DFT results

| formula | symmetry | system | expt. | method | remark | result |
|---|---|---|---|---|---|---|
| TiCu2 | Cmcm | - | - | HISS | - | electronic DOS in a window of about ±0.4 eV centered on the Fermi energy 0.273 states/eV per atom |
| triclinic Sn6GeSi3 | P1 | - | - | DFT (PBEsol) | - | cell length a 4.318 Å; lattice parameter b 4.318 Å; lattice parameter c 17.98 Å |
| hexagonal Hf2Mn3Ge | P63/mmc | - | - | PBEsol+SOC | - | total magnetic moment per atom 0.18 Bohr magnetons per atom |
| tetragonal BaLaFeO4 | I4mm | (100) surface, t_film = 5.6 Å | - | HSE06 hybrid DFT | - | ionization energy 4.12 eV |
| orthorhombic NiCu5Al6 | Cmmm | - | - | r2SCAN meta-GGA | - | formation energy from the elements -0.28 eV per atom |
| Nb4Mn5Al | P4/mmm | - | - | DFT (PBEsol) | - | elastic constant C13 135.5 GPa; elastic constant C33 391.3 GPa; elastic constant C44 63.39 GPa; largest on-site spin moment 0.632 μB; Poisson's ratio (Voigt–Reuss–Hill average) 0.325; speed of sound (longitudinal, polycrystalline) 6.396 km s⁻¹ |
| orthorhombic BiSb5Te8 | Immm | - | - | MACE-MPA-0 (machine-learned potential) | - | volume per atom 34.5 A^3/atom |
| triclinic Cd4FeOTeSe3 | P1 | - | - | SevenNet-l3i5 (machine-learned potential) | - | aggregate shear-wave velocity VS 1.454 km s⁻¹; Debye temperature from elastic constants 164.3 K |
| orthorhombic TaNi5 | Cmmm | (100) surface, t_film = 3.6 Å | - | r2SCAN meta-GGA | - | E_surf 2.66 J m-2 |
| orthorhombic CaAuZnGa2 | Imm2 | neutral point defect Au_Ga (4-fold site), simulation box of 25 atoms | - | DFT (PBEsol) | - | electronic DOS in a window of about ±0.4 eV centered on the Fermi energy 0.398 states/eV per atom |
| monoclinic CsTlO2 | C2/m | - | - | rMS-RPBEl | doubtful | orientationally averaged effective hole mass (harmonic average) 1.223 m₀ |
| monoclinic MgCdSeTe | Cc | (010) surface, t_film = 4.4 Å | - | TM | - | ionization energy 5.92 eV |
| orthorhombic LaPtAuAl5 | Imm2 | point defect Sr_La, substitution level 1/4 | - | r2SCAN meta-GGA | - | energy of substitution 0.61 eV |
| Y3IrPdAgIn3 | P3 | neutral Ir interstitial, 27-atom cell | - | OFR2 | - | electronic DOS in a window of about ±0.4 eV centered on the Fermi energy 0.533 states/eV per atom |
| monoclinic RbAuCl4 | C2/c | point defect Br_Cl (4-fold site), substitution level 1/24 | undoped RbAuCl4 (layered ABX4 type, monoclinic, C2/c): optical gap 2.37 eV (powder absorption spectroscopy) | DFT (PBEsol) | - | calculated largest gap near EF 1.883 eV; calculated energy gap between occupied and unoccupied states 1.883 eV |
| InSiTe3 | P-31m, No. 162 | Er replacing In, 1 in 6 | - | rVV10 | doubtful: the run may have ended in a false, metastable or unconverged electronic or spin state | energy of substitution -2.64 eV |
| orthorhombic TlInCdGeSe4 | I222 | - | - | HSE06 hybrid DFT | - | calculated electronic band gap 0.84 eV |
| monoclinic Ge8S3Se4Te | Cm | point defect Br_Se (site 2 of 4), substitution level 1/12 | - | PET-OMAD-S (machine-learned potential) | - | energy of substitution 0.00 eV |
| IrSn4 | P4/nbm | (100) surface, 9.5 Å film | - | WC | doubtful | electronic DOS in a window of about ±0.2 eV centered on the Fermi energy 0.677 states/eV per atom |
| orthorhombic SrPtH4 | Immm | neutral point defect Cu_i, simulation box of 36 atoms | - | AM05 | doubtful | net μ_spin per cell 0.006 μB; largest on-site spin moment 0.001 μB |
| orthorhombic PdAu2Al6 | Immm | (001) surface, t_film = 12.6 Å | - | r2SCAN meta-GGA | - | electronic DOS in a window of about ±0.2 eV centered on the Fermi energy 0.372 states/eV per atom |
| GaAlSe3 | Cmc21 | - | - | HSE06+D3 | - | volume per atom 23.1 A^3/atom |
| WMo15 | Cmmm | neutral H interstitial, 32-atom cell | - | DFT (PBEsol) | - | electronic DOS in a window of about ±0.4 eV centered on the Fermi energy 0.659 states/eV per atom |
| monoclinic LaY6LuSi8 | Cm | - | - | DFT (PBEsol) | - | speed of sound (longitudinal, polycrystalline) 5.763 km s⁻¹; aggregate shear-wave velocity VS 3.458 km s⁻¹; Debye temperature from elastic constants 410.0 K |